{"formula": "Fe2Rh8Zn2SnPb3", "sg": "I4/mmm", "case": "-0.8% uniaxial strain along [001]", "xc": "HSE", "remark": "doubtful: the run may have ended in a false, metastable or unconverged electronic or spin state", "net magnetization [μB/atom]": 0.5}
{"formula": "molybdenum ruthenium telluride Mo2RuTe4", "sg": "P-1", "xc": "GGA-PBEsol", "remark": "without LO-TO splitting", "maximum zone-center phonon frequency (no LO-TO splitting) [1/cm]": 289}
{"formula": "C2N2Se", "sg": "Cmce", "case": "pressure: 6 GPa", "xc": "HSE06+D3(BJ)", "cell volume per atom [Å³ per atom]": 16, "experimental value": "C2N2Se (Pbca) at ambient pressure: volume = 20.38 Å³/atom (diffraction)"}
{"formula": "Rh2Pt2Cu3", "sg": "C2/m", "xc": "PET-OMat-S (machine-learned potential)", "polycrystalline shear modulus in the Voigt-Reuss-Hill approximation [GPa]": 70.03, "E_Hill [GPa]": 187.1, "Hill-averaged Poisson ratio": 0.336, "v_L (polycrystal) [km/s]": 4.564, "aggregate shear-wave velocity V_S [km/s]": 2.269, "θ_D from the mean sound velocity [K]": 316.7}
{"formula": "Y2Fe2In intermetallic", "sg": "Cmmm", "xc": "r²SCAN", "length of lattice vector a [Å]": 3.698, "lattice constant b [Å]": 13.54, "c-axis length [Å]": 4.139, "mass per unit volume [g cm⁻³]": 6.481, "average nearest-neighbor distance ⟨d_NN⟩ [Å]": 2.572, "shortest bond length from Fe to its first coordination sphere [Å]": 2.098}
{"formula": "indium gallium aluminum phosphide In3GaAl3P7", "sg": "R3m", "case": "under biaxial strain of +2% in the (0001) plane", "xc": "r²SCAN", "electron effective mass m* [m_e]": 0.17}
{"formula": "Pt4S", "sg": "P-421c", "case": "at 10 GPa", "xc": "HSE", "average DOS within approximately ±0.2 eV of the Fermi level [states/eV per atom]": 0.248}
{"formula": "C11H6ClO3P", "sg": "P-1", "xc": "PBE0", "theoretical band gap [eV]": 4.2}
{"formula": "GaZn2AgS2Se2", "sg": "Cm", "xc": "SevenNet-0+D3(BJ) (machine-learned potential)", "lowest Γ-point phonon frequency excluding acoustic modes (imaginary reported as negative) [1/cm]": 36.09}
{"formula": "MnK2GeF6", "sg": "R-3", "case": "under biaxial strain of -1% in the (0001) plane", "xc": "r²SCAN", "net magnetization [μB/atom]": 0.5}
{"formula": "Sc3IrRhGa", "sg": "I4/mmm", "xc": "GGA-PBEsol", "theoretical band gap [eV]": 0.0}
{"formula": "HgIn2PbI3Cl", "sg": "P-1", "case": "P1 order with 47% unlike pairs", "xc": "r²SCAN", "reciprocal of the direction-averaged inverse hole effective mass [m_e]": 0.417, "energy relative to the Cm ordering with 42% unlike pairs [meV/atom]": 11.37}
{"formula": "AgSbSe", "sg": "Pnma", "case": "-1.6% uniaxial strain along [001]", "xc": "PET-OMat-S (machine-learned potential)", "cell volume per atom [Å³ per atom]": 30}
{"formula": "corundum-type Ta2Mg4O9", "case": "under biaxial strain of -0.75% in the (0001) plane", "xc": "HSE", "ε_zz (z normal to the (0001) plane) [%]": 0.452}
{"formula": "palladium silicide Pd3Si4", "sg": "R-3m", "xc": "GGA-PBEsol", "cell volume per atom [Å³ per atom]": 16}
{"formula": "ilmenite-type zinc metasilicate", "xc": "MACE-MPA-0+D3(BJ) (machine-learned potential)", "cell volume per atom [Å³ per atom]": 9, "experimental value": "ZnSiO3 (C2/c): volume = 11.05 Å³/atom (diffraction)"}
{"formula": "tetragonal CHN", "case": "pressure: 4 GPa", "xc": "rVV10", "remark": "doubtful", "reciprocal of the direction-averaged inverse hole effective mass [m_e]": 1.938}
{"formula": "Ga2Si2O7", "sg": "C2/m", "case": "uniaxial strain ∥ [001]: -1.2%", "xc": "RS-DDH", "theoretical E_g (direct) [eV]": 6.799}
{"formula": "Pd3In2Sn3 intermetallic", "sg": "R-3m", "case": "pressure: 10 GPa", "xc": "r²SCAN", "volume change [%]": -9.308}
{"formula": "LaInHgS3", "sg": "Cmcm", "case": "+0.5% uniaxial strain along [100]", "xc": "PET-OMAD-S+D3(BJ) (machine-learned potential)", "cell volume per atom [Å³ per atom]": 25}
{"formula": "SnCu2S2Te", "sg": "Imm2", "xc": "r2SCAN+D3(BJ)", "remark": "doubtful: it includes the strain energy of another functional's geometry", "E_form [eV per atom]": -0.3}
{"formula": "SnGe10C3", "sg": "Imm2", "xc": "PET-MAD-S 1.6 (machine-learned potential)", "E_form [eV per atom]": 0.7}
{"formula": "SnCaC2O6", "sg": "R-3", "xc": "TM", "theoretical E_g (direct) [eV]": 3.650}
{"formula": "gamma-Si3N4", "sg": "Fd-3m", "case": "-0.8% uniaxial strain along [110]", "xc": "GFN1-xTB (tight binding)", "electron effective mass m* [m_e]": 1.05, "experimental value": "Si3N4 (amorphous): electron mass = 0.5 m_e (film, approximate value)"}